PET-OMAD-S (machine-learned potential) run on intermetallic W2Ru5 in R-3m, #166 finished: elastic stiffness c44 = 114.4 GPa, Poisson's ratio from the Hill-averaged bulk and shear moduli = 0.308, aggregate compressional wave velocity VP = 5.807 km/s, shear sound speed (polycrystalline) = 3.060 km/s, θD^el = 421.6 K
PET-OMat-S (machine-learned potential) run on CaCuZn2Se4 (calcium copper zinc selenide) in I-42m, #121 finished: ΔEf = -0.74 eV/atom
DFT (PBEsol) run on In4PAsSb2 in Aem2, #39, at p = 2 GPa finished: calculated bandgap energy = 0.00 eV
r2SCAN meta-GGA run on intermetallic Zr3Pt2Ni in P2_1/m, #11 finished: cell volume per atom = 18.3 Å³ per atom
r2SCAN meta-GGA run on Zn2Cs2SbP in Pmma, #51 finished: mass per unit volume = 4.685 g/cm³, avg. NN distance rNN = 2.895 Å
N12 run on CrCs4GeBr12 in R-3m, #166, -1.5% uniaxial strain parallel to [0001] finished: net magnetic moment μ = 0.12 Bohr magnetons per atom
r2SCAN+rVV10 run on Ca2NiN2 (calcium nickel nitride) in C2/m, #12, +1% uniaxial strain parallel to [010] finished: cell volume per atom = 14.9 Å³ per atom [observed: unstrained Ca2NiN2 (I4/mmm): volume 15.56 Å³/atom (297 K, diffraction)]
DFT (PBEsol) run on In5GaAlP7 (indium gallium aluminum phosphide) in R3m, #160, -2.4% equibiaxial strain in (0001) finished: cell volume per atom = 23.1 Å³ per atom
AM05 run on WTa2Al8 in C2/m, -3% uniaxial strain along [001] finished: electronic density of states near the Fermi level (within about 0.4 eV) = 0.394 states/eV per atom
MACE-MPA-0 (machine-learned potential) run on SmAg2Ge2 (samarium silver germanide) in I4/mmm, #139, (001) in-plane biaxial strain of +2%, no out-of-plane cell relaxation finished: strain energy = 8.588 meV/atom, mean in-plane stress (negative in compression) = 3.201 GPa
r2SCAN+rVV10 run on Nb2AgTe4 (niobium silver telluride) in P3m1, #156 finished: calculated bandgap energy = 0.00 eV
DFT (PBEsol) run on wurtzite cadmium monoxide finished: cell volume per atom = 16.2 Å³ per atom [observed: CdO (Fm-3m): volume 12.94 Å³/atom (diffraction)]